Calculations on chalcopyrite CdSnAs2 (+3% [110] uniaxial strain, lateral dimensions fixed) with DFT (LDA) yield a lowest ω_opt(Γ) (< 0 if imaginary) of 46.56 1/cm.
Calculations on hexagonal BaF2 with BLYP yield a volume per atom of 18.4 Å3/atom. In experiments on BaF2 (Fm-3m), the volume is 19.86 Å³/atom (diffraction).
With DFT-PBEsol, we obtain for CsLiGa2S4 (space group I-4) (remark: doubtful) a hole eff. mass (directional harmonic avg.) of 1.030 m₀.
Calculations on Ag2CdSnSTe3 (space group Cm) (-2% uniaxial strain along [010]) with evGW0@r2SCAN yield a calculated band gap Eg of 0.52 eV.
Calculations on BaRh3Al2 (space group P6/mmm) with DFT-PBEsol yield an elastic tensor component C33 of 183.2 GPa, an elastic tensor component C44 of 65.08 GPa, a polarization-averaged intraband plasma energy of 5.115 eV, an in-plane Drude plasma frequency of 3.541 eV, a Drude plasma energy ħω_p along the c axis of 7.309 eV and a ρ × λ (directional average) of 13.50 10⁻¹⁶ Ω m².
With DFT-PBEsol, we obtain for RbAgH2Cl4 (space group I222) (with the lattice vectors of RbAgH2Br4) a lowest ω_opt(Γ) (< 0 if imaginary) of -31.86 1/cm, an average high-frequency dielectric constant of 2.637 and a directionally averaged long-wavelength refractive index of 1.624.
Calculations on Ba4C3F (space group Pm-3m) with SevenNet-0 (machine-learned potential) yield a volume per atom of 25.9 Å3/atom.
Calculations on HfTiSn2C4 (space group P3m1) with hybrid DFT (HSE06) yield a CBM effective mass of 0.53 m₀.
Calculations on WPd4 (space group I4/mmm) with DFT-PBEsol yield a volume per atom of 14.7 Å3/atom.
Calculations on CsK2PO4 (space group I-42m) (at 5 GPa) with r2SCAN+D3(BJ)-ATM+SOC yield a volume per atom of 16.8 Å3/atom.
Calculations on MgB2SeS3 (space group Cm) with DFT-PBEsol yield a polycrystalline longitudinal sound velocity of 4.799 km/s, a transverse sound velocity vt of the polycrystalline aggregate of 2.761 km/s and an elastic Debye temperature θD of 351.4 K.
With DFT (r2SCAN), we obtain for Cd2Zn3S3Te2 (space group R3m) a volume per atom of 25.3 Å3/atom.
Calculations on ordered Ba0.5Ca0.5As6 (space group Pm) with MVS yield a DOS within ~0.4 eV of EF of 0.239 states/eV per atom.
Calculations on CaTiPt2Sn (space group I-4m2) (on the lattice of CaTiPt2Al) with DFT (r2SCAN) (remark: without LO-TO splitting) yield a highest Γ-point phonon frequency of 272 1/cm.
Calculations on tetragonal Cu2CdGeSe4 ((001) in-plane biaxial strain of -3.6%, no out-of-plane cell relaxation) with DFT (r2SCAN) yield an E(ε) − E(0) of 29.28 meV/atom and a ⟨σ∥⟩ (tension positive) of -6.131 GPa.
Calculations on Hf2SnPtSe8 (space group P3m1) (with the lattice vectors of Hf2SnPtS8) with r2SCAN+rVV10 yield an average nearest-neighbor distance of 2.594 Å and an average of the 3 shortest interatomic distances from the Se site of 2.595 Å.
Calculations on HfZrO4 (space group Pmn21) (+3% uniaxial strain along [100]) with mBJ yield a calculated lowest direct band-gap energy E_dir of 4.590 eV.
Calculations on LaAuZn2Ga (space group Imm2) with optB88-vdW (remark: doubtful: it includes the strain energy of another functional's geometry) yield a formation enthalpy of -0.51 eV/atom.
With r2SCAN0, we obtain for GdTaO4 (space group P2/c) ((001) biaxial strain, ε = -2%) a calculated band gap Eg of 6.88 eV.
Calculations on Sn3C (space group P63mc) with hybrid DFT (HSE06) yield a calculated band gap Eg of 0.00 eV.
With DFT (r2SCAN), we obtain for Li4AgCl5 (space group R3m) (ε_[1-100] = -2%, uniaxial) an E(ε) − E(0) of 0.524 meV/atom and a uniaxial tensile stress (negative in compression) of -0.372 GPa.
Calculations on Ca2SCl2 (space group P-3m1) with rev-vdW-DF2 yield a volume per atom of 25.4 Å3/atom.
With LAK, we obtain for Al2Si (space group P4/nmm) a volume per atom of 15.9 Å3/atom.
Calculations on PtSeO4 (space group I-4) (on the lattice of PtSO4) with DFT-PBEsol yield a calculated band gap Eg of 0.98 eV.
With CHGNet 0.3.0 (machine-learned potential), we obtain for InGaPSb (space group Pmm2) (+3% [100] uniaxial strain, lateral dimensions fixed) (remark: doubtful: it relaxed to a cell whose proportions differ from the given one's by over 8%) an E(ε) − E(0) of 3.603 meV/atom and a uniaxial tensile stress (negative in compression) of 1.328 GPa.
Calculations on Mg2ZnSSe2 (space group P3m1) (with the lattice vectors of Cd2ZnSSe2) with DFT-PBEsol (remark: without LO-TO splitting) yield a highest Γ-point phonon frequency of 351 1/cm.
With DFT (LDA), we obtain for Ca2AgIn (space group P4/mmm) a DOS within ~0.2 eV of EF of 0.632 states/eV per atom.
Calculations on BeCuP (space group P63mc) with MS1 yield a calculated band gap Eg of 0.00 eV.
With DFT-PBEsol, we obtain for InNiF6 (space group R-3) (+3% uniaxial strain along [0001]) (remark: doubtful) a lowest ω_opt(Γ) (< 0 if imaginary) of -96.03 1/cm.
With PET-OMAD-S (machine-learned potential), we obtain for BaCdSn2Te4 (space group P2/m) a bulk elastic modulus of 38 GPa.
With HISS, we obtain for ZrIrCoAl (space group F-43m) a DOS within ~0.2 eV of EF of 0.195 states/eV per atom, a spin polarization ratio near the Fermi energy of 100 % and a maximum local spin moment of 1.665 μB.
With hybrid DFT (HSE06), we obtain for LaBiSc2O6 (space group Imm2) a calculated lowest direct band-gap energy E_dir of 4.222 eV.